Calculated properties

* AgBrCl (space group Cm), sheet, 4 layers: HSE06+D3(BJ) calculated band gap 0.00 eV
* MgPt$_{2}$Si$_{2}$ (space group C2/m), (010)-oriented surface, 6.8 Å thick: hybrid DFT (HSE06) calculated band gap 0.00 eV
* Ga4TeSeS2 (space group Pm), sheet, 2 layers: HSE06+D3 calculated band gap 2.10 eV
* Sc4FeBi (space group C2/c): DFT (r2SCAN) calculated band gap 0.00 eV
* LaYO$_{3}$ (lanthanum yttrium oxide) (space group R-3): hybrid DFT (HSE06) calculated band gap 5.55 eV
* Rh2Pt4In5Sn3 (space group Pm): DFT (r2SCAN) calculated band gap 0.00 eV
* CdCo$_{2}$F$_{6}$ (space group P-31m), (11-20)-oriented surface, 10.3 Å thick: HISS calculated band gap 5.29 eV
* BaCuSF (barium copper sulfur fluoride) (space group P4/nmm), (100)-oriented surface, 4.0 Å thick: hybrid DFT (HSE06) calculated band gap 2.16 eV [experimental value: bulk BaCuSF (P4/nmm): band gap = 3.2 eV (optical measurement)]
* LaNiSb (space group P6$_{3}$/mmc): hybrid DFT (HSE06) calculated band gap 0.00 eV
* BaAg$_{3}$Sb$_{2}$ (space group C2/m), (100)-oriented surface, 7.9 Å thick: HISS calculated band gap 0.00 eV
* CoPt3, (111) film, about 11 Å thick, with Ti for the outermost Co: hybrid DFT (HSE06) calculated band gap 0.00 eV
* Ti$_{3}$Ir$_{2}$NiInAl$_{2}$ (space group Amm2), (010)-oriented surface, 18.7 Å thick: hybrid DFT (HSE06) calculated band gap 0.00 eV
* Ti$_{2}$Al$_{3}$ (space group P4/m), (110)-oriented surface, 13.3 Å thick: HSEsol calculated band gap 0.00 eV
* Ba$_{6}$MoWO$_{12}$ (space group R-3): r²SCAN+rVV10 calculated band gap 2.88 eV
* Ti$_{2}$TaNbC$_{4}$ (space group P4mm), (110)-oriented surface, 6.6 Å thick: DFT (PBEsol) calculated band gap 0.00 eV
* ZrMnPt2 (space group I4/mmm), (100) surface, 12.0 Å film: hybrid DFT (HSE06) calculated band gap 0.00 eV
* CuGaOS (space group P2$_{1}$/c), (001)-oriented surface, 5.9 Å thick: HSEsol calculated band gap 3.41 eV
* SnGe$_{3}$S$_{2}$TeSe (space group Cm): hybrid DFT (HSE06) calculated band gap 0.31 eV
* YScO$_{2}$ (space group R-3m): HSE12s calculated band gap 0.00 eV
* Ba$_{2}$HfS$_{2}$Se$_{2}$ (space group I4/mmm), (100)-oriented surface, 7.4 Å thick: hybrid DFT (HSE06) calculated band gap 1.67 eV
* InGaSSe (space group Pmn2$_{1}$), (100)-oriented surface, 7.8 Å thick: hybrid DFT (HSE06) calculated band gap 1.57 eV
* PbSiGe$_{16}$C$_{2}$ (space group Pm): GFN1-xTB (tight binding) calculated band gap 0.00 eV
* Ca$_{2}$AgAuAs$_{2}$, (11-20) thin film, thickness ≈ 9 Å: DFT-LDA calculated band gap 0.47 eV
* Ca$_{5}$Au$_{4}$Ge (space group P4/mmm), (110)-oriented surface, 10.0 Å thick: DFT (PBEsol) calculated band gap 0.00 eV
* MoRh$_{3}$Zn$_{2}$ (space group P4/mmm), (110)-oriented surface, 4.0 Å thick: hybrid DFT (HSE06) calculated band gap 0.00 eV
* MoCoNi$_{2}$Si$_{5}$ (space group Imm2), (010)-oriented surface, 5.7 Å thick: hybrid DFT (HSE06) calculated band gap 0.00 eV
* LaZnAsN (space group R3m), (11-20) surface, 4.0 Å film: DFT (r2SCAN) calculated band gap 0.00 eV
* CaAg$_{2}$GeSi (space group I4mm), (100)-oriented surface, 8.5 Å thick: DFT (r2SCAN) calculated band gap 0.00 eV
* MgSnN$_{2}$ (magnesium tin nitride) (space group I-42d), (110)-oriented surface, 6.8 Å thick: hybrid DFT (HSE06) calculated band gap 1.89 eV [experimental value: bulk MgSnN2 (alloy, Fm-3m): band gap = 2.3 eV]
* Sc$_{5}$Ru$_{4}$In (space group P4/mmm), (110)-oriented surface, 9.1 Å thick: DFT (PBEsol) calculated band gap 0.00 eV
* Ti$_{3}$V$_{2}$C$_{5}$ (space group C2/m): hybrid DFT (HSE06) calculated band gap 0.00 eV
* RbPdF$_{6}$, (11-20) thin film, around 8 Å in thickness, indices relative to the ordered structure's axes, outermost F exchanged for Cl: DFT (PBEsol) calculated band gap 0.00 eV